Calculated properties

Compound  Symmetry  System  Functional  Remark  Result  measured
BaAg2TiF8  P2/m, No. 10  under 4 GPa  HSE06  -  computed minimum direct band gap 3.615 eV  -
In2Ga2AlAs5  I-4m2, No. 119  -  r2SCANh+SOC  -  computed minimum direct band gap 1.151 eV  -
Sr4Sb2O  I4mm  -1.2% biaxial strain in the (001) plane  HSE06  -  computed minimum direct band gap 1.684 eV  -
RbNaMg2Sb2  P4mm  on the lattice of RbNaMg2As2  PBEsol+D3(BJ)  -  computed minimum direct band gap 1.216 eV  -
LiHBrI  Pm, No. 6  -  DD-RSH-CAM  -  computed minimum direct band gap 6.257 eV  -
CuGaSSe  I212121  -  PBE0  -  computed minimum direct band gap 2.389 eV  CuGaSSe (I-42d): optical gap 1.92 eV (temperature not clearly stated, probably 77 K, absorption)
copper aluminium ditelluride (CuAlTe2)  Pm, No. 6  under 1.5 GPa  rVV10  -  computed minimum direct band gap 0.697 eV  CuAlTe2 (chalcopyrite, I-42d) at ambient pressure: band gap 2.06 eV (300 K)
scheelite calcium wolframate  -  +1.5% axial strain in the [001] direction  HSE06  -  computed minimum direct band gap 5.835 eV; strain energy Es 0.893 meV per atom; uniaxial stress σ (positive in tension) 1.433 GPa  -
CdZn3O4  P-4m2, No. 115  -  r2SCAN  -  computed minimum direct band gap 0.657 eV  CdZn3O4 (alloy, P63mc): band gap 2.46 eV (film, near-band-edge luminescence)
HfTiGe2O8  Cmmm  -  OFR2  -  computed minimum direct band gap 1.530 eV  -
RbK4CuO2Te  P4/mmm, No. 123  -  HSE06  -  computed minimum direct band gap 2.538 eV  -
Cu2CdGeS2Te2  Fmm2, No. 42  same cell size and shape as Cu2CdSnS2Te2  r2SCAN  doubtful: the gap is so narrow that the bands may be crossed or inverted  computed minimum direct band gap 0.067 eV  -
Mg2Zn4TeSSe4  C2/m, No. 12  same cell size and shape as Mg2Cd4TeSSe4  HISS  -  computed minimum direct band gap 0.554 eV  -
wolframite-type scandium orthotantalate  -  -  vdW-DF3-opt1  -  computed minimum direct band gap 4.165 eV  -
HgIn4Sb4Se  R3m, No. 160  -  HSE06  -  computed minimum direct band gap 0.169 eV  -
TlInSeBr6  I-4, No. 82  -  r2SCAN  -  computed minimum direct band gap 1.892 eV  -